Calculated properties

Q: What does HSE06@PBE give for RbTlO [P4/nmm]?
A: The calculated band gap is 1.15 eV.

Q: What does GGA-PBE give for GaScAl2O6 [P21/c]?
A: The calculated band gap is 2.62 eV.

Q: What does HSE06 hybrid DFT give for a sheet of Bi2TeSe2 [C2/m] (1 layer)?
A: The calculated band gap is 1.37 eV.
Experiment gives bulk Bi2TeSe2 (alloy, R-3m) a band gap of 0.25 eV (ARPES at 10-80 K).

Task: estimate the HSE06@PBE result for the (110) surface of cubic cadmium difluoride (film 7.7 angstroms in thickness).
Answer: calculated band gap 4.86 eV
Measurements on bulk CdF2 (Fm-3m) find a band gap of 7.8 eV (an indirect gap, at an unstated temperature).

Task: estimate the PBE0 result for zinc-blende AlAs [F-43m].
Answer: calculated band gap 2.95 eV
As measured, AlAs (F-43m) has a band gap of 2.16 eV.

Q: What does HSE06 hybrid DFT give for Sc5AlN6 [P31m]?
A: The calculated band gap is 1.83 eV.

Task: estimate the HSE06 hybrid DFT result for a sheet of boron nitride [P$\bar{6}$m2] (1 monolayer).
Answer: calculated band gap 5.62 eV
Experimentally, BN (P-6m2) has an optical gap of 6.1 eV (film, 1 layer, 10 K, deep-UV reflectance and photoluminescence).

Task: estimate the HSEsol result for indium mononitride.
Answer: calculated band gap 0.65 eV
As measured, it has a band gap of 0.7 eV (photoluminescence).

Q: What does r²SCAN+D3(BJ) give for SnSi$_3$O$_8$ [C2]?
A: The calculated band gap is 4.27 eV.

Task: estimate the HSE06@PBE result for Cd$_2$P$_3$I [C2/c].
Answer: calculated band gap 1.78 eV
Experiment gives it a band gap of 1.74 eV (powder).

Q: What does HSE06 hybrid DFT give for GeSiN$_2$O [P2$_1$]?
A: The calculated band gap is 5.44 eV.

Q: What does HSE06 hybrid DFT give for the (100) surface of LaSi$_2$TaO$_8$ [I$\bar{4}$m2] (film 10.3 angstroms in thickness)?
A: The calculated band gap is 4.59 eV.

Q: What does GGA-PBE give for yttrium orthotantalate [P2$_1$]?
A: The calculated band gap is 3.08 eV.
In experiments on YTaO4 (phase not stated), the optical gap is 5.1 eV (absorbance spectrum).

Q: What does PW91 give for HfTiGe2Si2 [C2]?
A: The calculated band gap is 0.00 eV.

Q: What does HSE06 hybrid DFT give for ScSnGeSbSeS4 [P3m1]?
A: The calculated band gap is 1.10 eV.

Q: What does HSE06 hybrid DFT give for wurtzite copper monochloride?
A: The calculated band gap is 2.38 eV.
In experiments on CuCl (F-43m), the band gap is 3.4 eV.

Task: estimate the GGA-PBE result for WMoN2 [R3].
Answer: calculated band gap 0.00 eV

Q: What does HSEsol give for the (010) surface of ScCu$_2$InO$_4$ [C2/m] (film 6.5 angstroms in thickness)?
A: The calculated band gap is 2.09 eV.

Q: What does PBEsol+D3(BJ) give for the (110) surface of tetragonal silicon(IV) sulfide [I$\bar{4}$2d] (film 8.0 angstroms in thickness)?
A: The calculated band gap is 2.33 eV.

Task: estimate the GGA-PBEsol result for the (010) surface of PtAu3 [C2/m] (5.7 Å film).
Answer: calculated band gap 0.00 eV

Q: What does DFT-LDA give for the (110) surface of 3C-carborundum (9.3-Å-thick slab passivated with hydrogen)?
A: The calculated band gap is 1.98 eV.
Experiment gives bulk SiC (F-43m) a band gap of 2.3 eV.

Task: estimate the PBE+D3 result for the (11$\bar{2}$0) surface of In$_4$GaP$_2$As$_3$ [R3m] (film 8.4 angstroms in thickness).
Answer: calculated band gap 1.10 eV

Task: estimate the r2SCAN meta-GGA result for stannous sulfide [Pnma].
Answer: calculated band gap 0.73 eV
Experiment gives it a band gap of 1.1 eV (herzenbergite, indirect).

Q: What does r2SCAN meta-GGA give for the (001) surface of CoFe [P2/c] (film 3.4 angstroms in thickness)?
A: The calculated band gap is 0.00 eV.
In the lab, bulk CoFe (phase not stated) shows a band gap of 0 eV (metallic, no gap).

Q: What does HSE06@PBE give for Li$_9$Bi$_2$Sb [Immm]?
A: The calculated band gap is 0.91 eV.

Task: estimate the PBE+D3(BJ) result for TeSe3 [P3121] (remark: doubtful: the gap is so narrow that the bands may be crossed or inverted).
Answer: calculated band gap 0.03 eV

Task: estimate the HSE06@PBE result for cubic dilithium sulfide.
Answer: calculated band gap 4.32 eV

Task: estimate the HSE06@PBE result for a sheet of α-dibismuth triselenide (2-layer stack).
Answer: calculated band gap 0.84 eV
Experiment gives Bi2Se3 (tetradymite-type, 6 quintuple layers, R-3m) an optical gap of 0.5 eV (few layers, film, 6 layers, optical absorption).

Q: What does HSE06@PBE give for a sheet of delta-gallium monoselenide [P6$_3$mc] (1 monolayer)?
A: The calculated band gap is 2.85 eV.
In experiments on GaSe (P63mc), the band gap is 2.3 eV (film, 3 layers, 77 K, scanning tunnelling spectroscopy).

Task: estimate the HSE06@PBE result for Ag$_2$Ga$_2$S$_3$Se [P1].
Answer: calculated band gap 1.81 eV

Q: What does r2SCAN meta-GGA give for Cd2SSe [Cm]?
A: The calculated band gap is 1.05 eV.

Task: estimate the GGA-PBEsol result for the (100) surface of ZrHfSe$_4$ [I$\bar{4}$m2] (film 10.5 angstroms in thickness).
Answer: calculated band gap 0.46 eV